{"formula": "CsAu (cesium auride)", "sg": "Pm-3m, No. 221", "case": "-2.4% uniaxial strain along [001]", "xc": "PBEsol+D3", "calculated VBM–CBM gap [eV]": 0.61, "experimental value": "unstrained CsAu (Pm-3m): optical gap 2.6 eV (optical absorption)"}